{"compound": "WC-type NbN", "space_group": "P-6m2", "system": "Bi substituting for Nb, 1 in 18", "method": "PET-OMat-S (machine-learned potential)", "substitution energy [eV]": 6.21}
{"compound": "CdZnSeTe", "space_group": "No. 8", "system": "neutral Se vacancy defect (VSe) (next to 3 Cd and 1 Zn), 24 atoms/cell", "method": "r2SCAN", "calculated widest DOS gap near the Fermi level E_F [eV]": 0.612, "calculated HOMO-LUMO gap [eV]": 0.612}
{"compound": "θ-Al2Cu", "space_group": "I4/mcm", "system": "(101) surface, 7.5 Å film", "method": "PBEsol", "E_vac − E_F [eV]": 4.50}
{"compound": "NaCoF4", "space_group": "Cmmm", "system": "(010) surface, 10.7 Å film", "method": "PBEsol", "largest local magnetic moment (spin contribution) [μB]": 2.940}
{"compound": "Mo2WTe6", "system": "2D sheet", "method": "LDA", "E_vac − E_CBM [eV]": 3.89}
{"compound": "Li4NH", "space_group": "I41/a", "system": "(110) surface, 5.1 Å film", "method": "PBEsol", "surface formation energy [J/m2]": 0.88}
{"compound": "η-AuSn4", "space_group": "No. 68", "lab value": "AuSn4 (Aea2): volume = 24.84 Å³/atom (diffraction)", "method": "SevenNet-l3i5 (machine-learned potential)", "V/N [Å^3/atom]": 26.3}
{"compound": "(010)-oriented CdZnTe2 surface", "space_group": "No. 8", "system": "6.6 Å thick film", "method": "HSE06@PBE", "calculated lowest direct bandgap [eV]": 2.338}
{"compound": "BiSbI6", "space_group": "R3", "method": "MACE-MPA-0+D3(BJ) (machine-learned potential)", "B_0 [GPa]": 9}
{"compound": "Na2Bi2SO3", "space_group": "Imm2", "method": "mBJ", "calculated band-gap energy [eV]": 2.46}
{"compound": "PtNi5", "space_group": "Pmmm", "method": "PET-OMat-S (machine-learned potential)", "ΔH_f [eV atom⁻¹]": -0.02}
{"compound": "Mg2Y Laves phase", "system": "Sr atom occupying an Y lattice site (SrY), doped with 25% strontium", "method": "rSCAN", "DOS near E_F (about ±0.4 eV) [states/eV per atom]": 0.875}